Calculated properties

SnSi2Ge3 (space group Imm2)
functional: SevenNet-l3i5 (machine-learned potential)
compression modulus: 68 GPa

CoAl6 (space group R-3m), Sn substituting for Al (site 1 of 3), 1 in 24
functional: LDA
DOS near E_F (about ±0.4 eV): 0.510 states/eV per atom
spin polarisation of the electronic states near the Fermi level: -6.53 %
total magnetic moment per cell: 1.121 Bohr magnetons
maximum spin magnetic moment on a single atom: 0.322 Bohr magnetons

Nb2AlC MAX phase(11-20) slab (space group P63/mmc), thickness t = 6.2 Å
functional: PBE
calculated band gap: 0.00 eV
experiment: bulk Nb2AlC (P63/mmc): band gap = 0 eV (a metal, no gap)

Pd-Ni compound PdNi3 (space group P21/m), (010) facet, thickness t = 3.6 Å
functional: SevenNet-l3i5 (machine-learned potential)
surface energy σ: 1.68 J/m^2

magnesium tin bromide Mg2SnBr6 (space group C2/m), two-dimensional structure, 2L
functional: PBE0@PBE
calculated band gap: 4.23 eV

ordered HfS1.8Se0.2 (space group P3m1), neutral Se_{S} center (site 9 of 9), 45 atoms per supercell, pure elements as reference
functional: LDA
remark: doubtful: it includes the strain energy of another functional's geometry
ΔE_f: 0.53 eV

Ru, (10-10) film, about 9 Å thick, with Ni for the outermost Ru
functional: PBE
workfunction: 4.94 eV

lithium-intercalated graphite (LiC6), Mg_{Li} center, -3% (0001) epitaxial strain, dopant fraction 1/6
functional: PBEsol
DOS near E_F (about ±0.4 eV): 0.162 states/eV per atom

potassium tin arsenide KSnAs (space group P63mc), (10-10) facet, thickness t = 7.1 Å
functional: r²SCAN
mean nearest-neighbour (NN) spacing: 2.859 Å
height difference between the highest and lowest nuclei in the film: 6.197 Å
shortest interatomic distance d_min: 2.682 Å

Mo3Co3SnGeSi2 (space group Pm)
functional: r²SCAN
average volume per atom: 14.5 A^3/atom

chromium fluoride CrF3 (space group R-3c), (10-10) facet, thickness t = 5.7 Å
functional: PBEsol
surface energy σ: 1.12 J/m^2

ZnBi2Se4 (space group R-3m)
functional: PET-OMAD-S+D3(BJ) (machine-learned potential)
Voigt–Reuss–Hill shear modulus: 21.89 GPa
modulus of elasticity (Hill average): 57.75 GPa
C11: 83.09 GPa
C12: 45.84 GPa
C13: 38.31 GPa
C33: 71.32 GPa

BN (space group Fmm2), neutral V_{N} center, cell size N_atoms = 24
functional: rSCAN
calculated widest gap in the density of states around E_F: 2.517 eV
calculated E_LUMO − E_HOMO: 0.000 eV
experiment: undoped BN (hexagonal (h-BN), P63/mmc): band gap = 5.8 eV (reflection)

ScN, (001) film, about 11 Å thick
functional: WC
DOS near E_F (about ±0.2 eV): 0.015 states/eV per atom

ordered K0.5Na0.5Ta0.5Nb0.5O3 (space group Pmmm)
functional: MACE-MPA-0 (machine-learned potential)
remark: doubtful: the cell and its end members may not have kept one structure
mixing enthalpy with respect to P4/mmm K2TaNbO6 and P4/mmm Na2TaNbO6: 1.511 meV atom⁻¹

NaNCO (space group R3m), neutral V_{N} center, 32 atoms per supercell, pure elements as reference
functional: PBE
ΔE_f: 3.41 eV

fcc Ir (space group Fm-3m)
functional: PW91
DOS near E_F (about ±0.4 eV): 0.872 states/eV per atom

CdZn2S2Se (space group I-4m2)
functional: r²SCAN
average volume per atom: 22.5 A^3/atom

GaS (space group R-3m), sheet, 2 layers
functional: PBE+D3(BJ)
mean nearest-neighbour (NN) spacing: 2.359 Å
thickness between the outermost atoms: 12.37 Å
mean layer spacing: 7.714 Å

Co-Ni-Cu compound CoNi2Cu (space group P4mm), (110) facet, thickness t = 7.1 Å
functional: LDA
remark: doubtful: it includes the strain energy of another functional's geometry
surface energy σ: 3.06 J/m^2

α-LiGaO2(11-20) slab, thickness t = 8.7 Å
functional: PBEsol
mean nearest-neighbour (NN) spacing: 1.948 Å
height difference between the highest and lowest nuclei in the film: 7.295 Å
shortest interatomic distance d_min: 1.833 Å

2H-WSSe (space group P63mc), sheet, 1 layer
functional: PBE
calculated direct gap E_g,dir: 1.823 eV
experiment: WSSe (alloy, P63/mmc): optical gap = 1.77 eV (1 layer, micro-photoluminescence peak)

ZrGeO4 (space group F222), N substituting for O (3-fold site), under +1.5% of biaxial strain in the (110) plane (on the ordered crystal's own axes), 1 in 20
functional: LDA
substitution energy: 5.45 eV

ordered Cd0.5Zn0.5O(110) slab (space group P4/mmm), thickness t = 9.1 Å
functional: PW91
workfunction: 4.58 eV